DFT results

- Mg3CdTe4 (space group P-43m): N12-SX calculated energy gap 2.78 eV [lab value: Mg3CdTe4 (alloy, F-43m): band gap = 2.8 eV (film)]
- HgCdS₂ (space group #8), fixed HgZnS₂ cell: PBEsol+U (remark: doubtful: a control may not isolate what it is meant to, or may not be quite as described) calculated energy gap 0.60 eV
- Sc2ZrN3 (space group Immm), -1.5% uniaxial strain along [010]: HSE12s calculated energy gap 0.00 eV
- BaGd₂O₃ (space group #164): r²SCAN (remark: not the ground state) calculated energy gap 0.00 eV
- YCuOTe (space group #129): r2SCAN+D3(BJ)-ATM calculated energy gap 1.66 eV
- arsenic triselenide (space group #62): HSE06+D3(BJ) calculated energy gap 0.99 eV [lab value: As2Se3 (amorphous): optical gap = 1.76 eV (298 K, Tauc gap)]
- Hf₂ZrSeTe₅ (space group #156), under 2 GPa: HSE06+D3(BJ) calculated energy gap 0.00 eV
- IrAlO₄ (space group #109): HSE06 calculated energy gap 0.00 eV
- W2ZrMoS8 (space group P3m1): GFN1-xTB (tight binding) (remark: doubtful: it relaxed to a cell whose proportions differ from the given one's by over 8%) calculated energy gap 0.14 eV
- digallium pentatelluride (space group #87): PBEsol+D3(BJ)-ATM calculated energy gap 0.53 eV [lab value: Ga2Te5 (I4/m): smallest direct gap = 1.36 eV (film, optical absorption corrected for scattering)]
- trirutile zinc tantalate: HSE06 calculated energy gap 4.45 eV [lab value: ZnTa2O6 (Pbcn): band gap = 4.36 eV]
- Ba₄TeSeH₄ (space group #65): MS2 calculated energy gap 2.10 eV
- Ru₄Al₃Ga (space group #229): GGA-PBEsol calculated energy gap 0.00 eV
- titanium trialuminide (space group #123): HISS calculated energy gap 0.00 eV [lab value: TiAl3 (phase not stated): band gap = 0 eV (metallic, no gap)]
- Pb₃Hg₂Se₃Te₂ (space group #8), fixed Cd₃Hg₂Se₃Te₂ cell: GW (G₀W₀@PBEsol) calculated energy gap 0.95 eV
- Hg₈SeTe₇ (space group #156): rVV10 calculated energy gap 0.00 eV
- CaB₂S₄ (space group #66): GGA-PBEsol calculated energy gap 2.07 eV
- Cu4Zn2Sn2Se7S (space group P1): HSEsol calculated energy gap 0.66 eV
- Cu2SiS3 (space group Cmc21), -1% biaxial strain in the (001) plane: HSE06 calculated energy gap 2.42 eV [lab value: unstrained Cu2SiS3 (phase not stated): band gap = 2.56 eV]
- lanthanum aluminate (space group #74), fixed YAlO₃ cell: DD-r2SCANH calculated energy gap 6.01 eV [lab value: unstrained LaAlO3 (R-3c): band gap = 5.6 eV (single crystal, optical measurement)]
- LaInC (space group #129): r2SCAN+rVV10 calculated energy gap 0.00 eV
- Ba₄As₂HBr (space group #166): HSE06 calculated energy gap 1.92 eV
- Ga₄AlP₂As₃ (space group #160), +3% biaxial strain parallel to (0001), zero out-of-plane strain: AK13 calculated energy gap 1.45 eV
- Ba₂Y₂LiAg₃ (space group #107), under uniaxial strain of -1% in the [001] direction: LDA calculated energy gap 0.00 eV